layered perovskite Sr2RuO4: theory against experiment

Lattice constant a. Measurements give 3.87 Å (K2NiF4 type), 3.87 Å (body-centred tetragonal K2NiF4 type, powder, 300 K, x-ray diffraction) and 3.875 Å (K2NiF4 type). Calculations give 3.835 Å with AM05, 3.874 Å with PBE0, 3.873 Å with HSE06 hybrid DFT, 3.914 Å with B3LYP, 3.842 Å with vdW-DF-cx, 3.881 Å with DFT (PBE), 3.833 Å with DFT (PBEsol), 3.794 Å with DFT-LDA, 3.855 Å with r2SCAN meta-GGA, 3.932 Å with LAK, 3.879 Å with r2SCAN+D3, 3.909 Å with BEEF-vdW, 3.891 Å with MS2 and 3.854 Å with PBE+D3.

Shear modulus. Experiment gives 66.8 GPa (a Voigt average, at room temperature, from the elastic constants, on a single crystal). Calculations give 61.2 GPa with DFT (PBE), 64.9 GPa with PBE+D3, 75 GPa with LAK, 78.1 GPa with PBE0, 67.8 GPa with vdW-DF-cx, 73.9 GPa with DFT-LDA, 78 GPa with r2SCAN meta-GGA, 76.4 GPa with HSE06 hybrid DFT, 62.2 GPa with BLYP, 61.2 GPa with RPBE, 63.8 GPa with revPBE+D3, 67.9 GPa with DFT (PBEsol), 81.3 GPa with HSEsol and 79.9 GPa with r2SCAN+D3.

C44. Experiment gives 69.5 GPa (tetragonal layered perovskite, single crystal, 4 K, resonant ultrasound spectroscopy). Calculations give 65.1 GPa with HSEsol, 64.7 GPa with r2SCAN meta-GGA, 58.6 GPa with RPBE, 61.7 GPa with DFT (PBE), 64.5 GPa with PBE0, 64.5 GPa with HSE06+D3, 64.3 GPa with DFT (PBEsol), 66.1 GPa with r2SCAN0, 62.3 GPa with HSE06 hybrid DFT, 63.5 GPa with vdW-DF3-opt2, 62.6 GPa with PBE+D3, 64.1 GPa with AM05, 60.2 GPa with BLYP and 67.3 GPa with DFT-LDA.